Calculated properties

Li₄Co₃Sb₅O₁₆ (space group #8) by r2SCAN+U+rVV10 => maximum on-site magnetic moment 2.60 μ_B, net magnetization 0.00 T, FM stabilisation energy against the most favourable competing order -3 meV per magnetic atom
Co2Al3 (space group I4/mmm) by r²SCAN (remark: the magnetic order is undecided) => maximum on-site magnetic moment 0.85 μ_B, net magnetization 0.00 T, unsigned degree of spin polarisation at EF 0.00 %, FM stabilisation energy against the most favourable competing order 0.0 meV per magnetic atom
Ba₂SmCu₄O₈ (space group #65) by r²SCAN (remark: 4f moments left out) => maximum on-site magnetic moment 0.48 μ_B, net magnetization 0.00 T, unsigned degree of spin polarisation at EF 0.00 %, FM stabilisation energy against the most favourable competing order -46 meV per magnetic atom
LaMn₂P₂ (space group #139) by r²SCAN => maximum on-site magnetic moment 3.48 μ_B, net magnetization 0.00 T, unsigned degree of spin polarisation at EF 0.00 %, FM stabilisation energy against the most favourable competing order -202 meV per magnetic atom
CeGa₂ (space group #191) by r²SCAN => maximum on-site magnetic moment 0.94 μ_B, net magnetization 0.18 T, unsigned degree of spin polarisation at EF 64 %, FM stabilisation energy against the most favourable competing order 5 meV per magnetic atom [measured: saturation moment per atom 0.4667 μB]
MgMn₆Sn₆ (space group #191) by r²SCAN => maximum on-site magnetic moment 3.68 μ_B, net magnetization 0.00 T, unsigned degree of spin polarisation at EF 0.00 %, FM stabilisation energy against the most favourable competing order -34 meV per magnetic atom [measured: ordered moment 2.32 μB (powder, for Mn, 2 K, neutron diffraction)]
Sc₃Co₂Ge₃ (space group #63) by r²SCAN => maximum on-site magnetic moment 1.07 μ_B, net magnetization 0.00 T, unsigned degree of spin polarisation at EF 0.00 %, FM stabilisation energy against the most favourable competing order -7 meV per magnetic atom
Sr₂VO(PO₄)₂ (space group #9) by r2SCAN+U (remark: the magnetic order is undecided) => maximum on-site magnetic moment 0.75 μ_B, net magnetization 0.07 T, FM stabilisation energy against the most favourable competing order 0.0 meV per magnetic atom